Calculated properties

Crystal; Functional; Unit cell dimension a [Å]; c [Å]; experiment
tetragonal magnesium fluoride; BLYP; 4.719; 3.100; a = 4.625, c = 3.052 Å (diffraction)